Within DFT-PBEsol, HgAl2S4 (space group No. 82) (lattice parameters set to HgGa2S4 values) is found to have a mean electron mass of 0.24 electron masses. Within DFT-PBEsol, RuNi (space group No. 166) is found to have a density of 11.03 g/cm³, a mean distance to the nearest neighbour of 2.557 Å, a lattice constant a of 2.587 Å, a lattice constant c of 12.45 Å and a mean distance from the Ru site to its 12 nearest neighbours of 2.572 Å. Ba2ZrMoO6 (space group No. 225) (uniaxial strain ε = -3.6% along [111]) was studied in PW91, where its density of states within about 0.2 eV of the Fermi level equals 0.369 states/eV per atom and its spin polarisation near the Fermi level equals 26.86 %. cubic perovskite CsHgF3 (space group No. 221) was studied in DFT-PBEsol, where its volume equals 19.2 Å³ per atom. When it is measured, the volume is 19.09 Å³/atom (diffraction). Within mBJ, Ge6SSe3Te2 (space group No. 6) is found to have a calculated band gap of 0.42 eV. In2PAs (space group P-4m2) (+2% uniaxial strain along [001]) was studied in DFT-PBE (remark: without LO-TO splitting), where its top optical phonon equals 280 cm⁻¹. Within PBE+D3(BJ), InGaNSb (space group No. 156) (remark: doubtful) is found to have a mean Fermi velocity of 3.913 10⁵ m/s. Pd8In2Se (space group No. 123) (shear strain of +4.5% between the [100] and [001] directions) was studied in SevenNet-l3i5 (machine-learned potential), where its energy relative to the unstrained cell equals 5.041 meV/atom and its shear stress equals 2.150 GPa. Within SevenNet-l3i5 (machine-learned potential), HfRh3 (space group No. 221) (-2.4% (001) biaxial strain) is found to have an energy relative to the unstrained cell of 13.97 meV/atom and a mean in-plane stress, positive in tension of -6.345 GPa. Pb2ZrTiO6 (space group P4mm) was studied in DFT-PBE, where its calculated band gap equals 2.46 eV. A sheet of ordered In0.5Ga0.5S (both in-plane lattice constants changed by +3%) was studied in HSE06@PBE, where its calculated band gap equals 2.32 eV. Within PET-MAD-S 1.6+D3(BJ) (machine-learned potential), Mg3ZnO4 (space group R-3m) is found to have a volume of 9.3 Å³ per atom. Ga4NP2Sb (space group No. 115) was studied in PET-OMAD-S (machine-learned potential), where its bulk modulus equals 85 GPa. Within DFT (LDA), In3Sn2 (space group No. 69) (+2.4% biaxial strain in (001), no Poisson relaxation) is found to have a density of states within about 0.2 eV of the Fermi level of 0.515 states/eV per atom and a mean in-plane stress, positive in tension of 2.227 GPa. Within PET-OMAD-S (machine-learned potential), NaBaTiBiO6 (space group No. 216) (uniaxial strain ε = -1% along [001]) is found to have a volume of 13.2 Å³ per atom. Within DFT (LDA), BiSbSe2Te (space group No. 160) is found to have a shear modulus (Hill average) of 28.43 GPa, a Young's modulus (Hill average) of 70.96 GPa, an elastic constant C11 of 93.17 GPa, an elastic constant C12 of 27.69 GPa and an elastic constant C13 of 31.90 GPa. Within SevenNet-l3i5 (machine-learned potential), Ba2TiVO6 (space group P4/mmm) is found to have a bulk modulus of 153 GPa. Within EAM (force field), AgCuAl (space group No. 156) is found to have a bulk modulus of 120 GPa. Within DFT-r2SCAN, tetragonal lead titanate is found to have a calculated band gap of 2.15 eV. Within MACE-MPA-0 (machine-learned potential), CoZnTe2 (space group No. 156) (+1.5% (11-20) biaxial strain) is found to have a volume of 27.1 Å³ per atom. Within DFT-r2SCAN, CoPdSbAs (space group Pmm2) (+2.4% biaxial strain in the (001) plane, other dimensions held) (remark: doubtful) is found to have an energy relative to the unstrained cell of 17.27 meV/atom. Within optB88-vdW, AlBNSb (space group P3m1) (on the lattice of AlBNAs) is found to have a density of states within about 0.2 eV of the Fermi level of 0.294 states/eV per atom. ScSbSe3 (space group No. 160) was studied in PET-OMAD-S (machine-learned potential), where its energy of formation equals -0.49 eV per atom. wurtzite ZnS (space group P63mc) (+2% biaxial strain in the (10-10) plane) was studied in revPBE+D3, where its energy relative to the unstrained cell equals 6.444 meV/atom and its mean in-plane stress, positive in tension equals 2.442 GPa.